[r²SCAN] Co₄Pt₅Ni [P2/m] (remark: doubtful: it includes the strain energy of another functional's geometry): formation energy = -0.14 eV/atom
[HSE06] Co₅CuAg₆ [Cmmm]: formation energy = 0.13 eV/atom
[PBEsol] CrPt₉Cu₂ [P4/mmm]: formation energy = -0.15 eV/atom
[AM05] Ni2Ag2In5Bi [P3m1] (remark: doubtful: it includes the strain energy of another functional's geometry): formation energy = 0.04 eV/atom
[MS2] Ga2AlPTe3 [Cm] (remark: doubtful: it includes the strain energy of another functional's geometry): formation energy = -0.37 eV/atom
[MS-PBEl] Ni₂Cu₄Al₉ [P-3m1]: formation energy = -0.37 eV/atom
[PBEsol] Ag2Cu3PdSn2 [Pm]: formation energy = -0.09 eV/atom
[r²SCAN] Rb₂LiI₃Br₆ [C2/m]: formation energy = -1.09 eV/atom
[PBEsol] BZO [I4/mcm]: formation energy = -3.39 eV/atom [expt.: BaZrO3 (Pm-3m): formation enthalpy -1780 kJ/mol (298 K, Barin's thermochemical tables)]
[LDA] Cu₂CdGeS₂Se₂ [C2] (remark: doubtful: it includes the strain energy of another functional's geometry): formation energy = -0.38 eV/atom
[HSE06] TaCrIrNi [Pmmm] (remark: doubtful: it includes the strain energy of another functional's geometry): formation energy = -0.20 eV/atom
[N12] Sn₂PbCdSe₄ [Cmmm]: formation energy = -0.40 eV/atom